Simulation summary

With DFT (PBEsol), we obtain for Mg2Zn3O5 (R3m) (+1.6% biaxial strain in the (0001) plane) an atomic volume of 12.1 Å³/atom.
Calculations on Mo2SSe2Te (P3m1) (-0.8% biaxial strain in the (0001) plane) with PBE+D3(BJ) yield an atomic volume of 19.8 Å³/atom.
Calculations on hexagonal Na3Sb (P63/mmc) with PET-OMAD-S (machine-learned potential) yield an atomic volume of 28.9 Å³/atom. In experiments on it, the volume is 29.48 Å³/atom (diffraction).
Calculations on rhombohedral CsLaS2 (R-3m, #166) (+1% (0001) biaxial strain) with DFT (PBE) yield an atomic volume of 33.5 Å³/atom.
With DFT (PBE), we obtain for tetragonal Ca2AuGaO4 (P4/mmm, #123) an atomic volume of 13.7 Å³/atom.
Calculations on rock-salt HgTe (Fm-3m) with r2SCAN+D3(BJ) yield an atomic volume of 27.8 Å³/atom. As measured, HgTe (F-43m) has a volume of 33.50 Å³/atom (diffraction).
Calculations on rhombohedral Ga4C (R-3m, #166) with MACE-MPA-0 (machine-learned potential) yield an atomic volume of 16.2 Å³/atom.
With DFT (PBEsol), we obtain for hexagonal tantalum(IV) carbide (TaC) (P63mc, #186) an atomic volume of 13.8 Å³/atom. As measured, TaC (Fm-3m) has a volume of 11.04 Å³/atom (diffraction).